Within r²SCAN+U, monoclinic SrV3O8 (C2/m, no. 12) is found to have an electron density-of-states effective mass of 1.6 m0, an effective density of states at the conduction band edge at 300 K of 5e+19 cm^-3, an energy separation to the next conduction band of the same spin of 0.20 eV, an energy of the opposite-spin conduction band minimum above the CBM of 0.51 eV, a hole mass of 9.6 m0 and a density-of-states mass md* for holes of 8.1 m0.
Within r²SCAN, monoclinic YSiF7 (P21/c, no. 14) is found to have a V/N of 12 Å^3/atom.
rhombohedral ordered Ba2NBr0.5Cl0.5 (R-3m, no. 166) was studied in r²SCAN+rVV10, where its 5p orbital population per Ba atom (occupied states) equals 5.9, its centre of gravity of the occupied Ba 5p states with respect to the top of the valence band equals -12.62 eV, its 2p orbital population per N atom (occupied states) equals 4.8, its centre of gravity of the occupied N 2p states with respect to the top of the valence band equals -0.49 eV, its 4p orbital population per Br atom (occupied states) equals 5.7 and its centre of gravity of the occupied Br 4p states with respect to the top of the valence band equals -4.14 eV.
defect chalcopyrite mercury thiogallate (I-4, no. 82) was studied in HSE06, where its computed min. direct gap equals 2.66 eV, its computed electronic band gap Eg with SOC included equals 2.63 eV and its computed minimum vertical band gap in the presence of SOC equals 2.63 eV. Measurements on HgGa2S4 (I-4) find a smallest direct gap of 2.84 eV and a band gap of 2.84 eV.
tetragonal Sr2MgPt4As3 (P-4m2, no. 115) was studied in r²SCAN, where its Pt–As nearest-neighbor distance equals 2.48 Å, its Mg–Pt nearest-neighbor distance equals 2.61 Å and its Sr–As nearest-neighbor distance equals 3.32 Å.
Within r²SCAN, hexagonal Tb5Ru19P12 (P-62m, no. 189) is found to have a shear elastic modulus of 95.6 GPa, a Young's modulus E of 251 GPa, a ν of 0.31, a mass per unit volume of 9.63 g/cm3, a bulk modulus −V(∂P/∂V) of 223 GPa and a universal anisotropy index A^U of 0.28.
Sr4PdPt3 (Pmm2) was studied in r²SCAN, where its Pd–Pt nearest-neighbor distance equals 2.74 Å, its smallest platinum–platinum separation d_min equals 2.77 Å and its Sr–Pt nearest-neighbor distance equals 3.15 Å.
rhombohedral RbSmSe2 (R-3m, no. 166) was studied in r²SCAN+rVV10, where its shear elastic modulus equals 24.8 GPa, its Young's modulus E equals 61.6 GPa, its ν equals 0.24, its mass per unit volume equals 5.22 g/cm3, its bulk modulus −V(∂P/∂V) equals 40.1 GPa and its universal anisotropy index A^U equals 0.74.
Within r²SCAN, rhombohedral ScGaO3 (R-3, no. 148) is found to have a shear elastic modulus of 87.4 GPa, a Young's modulus E of 230 GPa, a ν of 0.32, a mass per unit volume of 5.08 g/cm3, a bulk modulus −V(∂P/∂V) of 208 GPa and a universal anisotropy index A^U of 0.65.
monoclinic Ca2Ir2ZnSn3 (Cm, no. 8) was studied in r²SCAN, where its Im ε_inter at ħω = 3 eV equals 11 and its Im ε_inter at ħω = 5 eV equals 7.3.
cubic dicopper trioxide (Cu2O3) (Ia-3, no. 206) was studied in r²SCAN, where its net magnetization equals 0.0 μB per atom.
Within r²SCAN, Sr2Ag3Sn (Pmc21) is found to have a L* (CIELAB colour) of 81, an a* coordinate in CIELAB color space of -4, a CIELAB b* of 4 and a CIELAB chroma C* of 6.
orthorhombic Ba2BiCuS5 (Cmc21, no. 36) was studied in r²SCAN+rVV10, where its V/N equals 26 Å^3/atom.
Within r²SCAN shifted to the HSE06 gap, orthorhombic ordered Ba0.5Sr0.5Al2O4 (Imm2, no. 44) is found to have a direct absorption onset at α = 1 μm⁻¹ of 6.80 eV, a computed optical absorption onset relative to Eg of 0.68 eV, a direct absorption onset at α = 10 μm⁻¹ of 7.34 eV, a 589 nm absorption coefficient due to k-conserving transitions of 0.00 per μm and an ideal solar cell efficiency for a 0.5 μm thick absorber with direct absorption only of 0.0 %.
Within r²SCAN+rVV10, hexagonal La3AgSiTe7 (P63, no. 173) is found to have a 5s orbital population per Te atom (occupied states) of 1.7, a centre of gravity of the occupied Te 5s states with respect to the top of the valence band of -10.73 eV, a 5p orbital population per Te atom (occupied states) of 4.4 and a centre of gravity of the occupied Te 5p states with respect to the top of the valence band of -2.18 eV.
Within r²SCAN, tetragonal NiRh5Zn2B2 (P4/mbm, no. 127) is found to have a mean atoms-in-molecules (AIM) charge on Ni of 0.14 e, a mean atoms-in-molecules (AIM) charge on Rh of -0.34 e, a mean atoms-in-molecules (AIM) charge on Zn of 0.65 e and a mean atoms-in-molecules (AIM) charge on B of 0.12 e.